Benchmark for FeAlF5 (Immm)

Volume. Calculations give 12.69 Å³/atom with vdW-DF2, 12.26 Å³/atom with PBE, 12.33 Å³/atom with PET-OMat-S (machine-learned potential), 12.27 Å³/atom with SevenNet-l3i5 (machine-learned potential), 11.77 Å³/atom with PBEsol, 12.28 Å³/atom with SevenNet-0 (machine-learned potential), 11.81 Å³/atom with r2SCAN+U, 11.73 Å³/atom with r²SCAN, 11.24 Å³/atom with LDA, 12.32 Å³/atom with MACE-MPA-0 (machine-learned potential) and 11.91 Å³/atom with HSE06. Measurements give 11.71 Å³/atom (diffraction).